DFT results

trigonal tellurium in P3221, trigonal, +1% [1-100] uniaxial strain | r²SCAN+D4 | strain-induced change in total energy: 0.130 meV atom⁻¹ | uniaxial stress (tension positive): 0.161 GPa
delta-tungsten mononitride in P-6m2, hexagonal | WC | mean atomic volume: 10.2 A^3/atom; vs measured: volume = 10.23 Å³/atom (diffraction)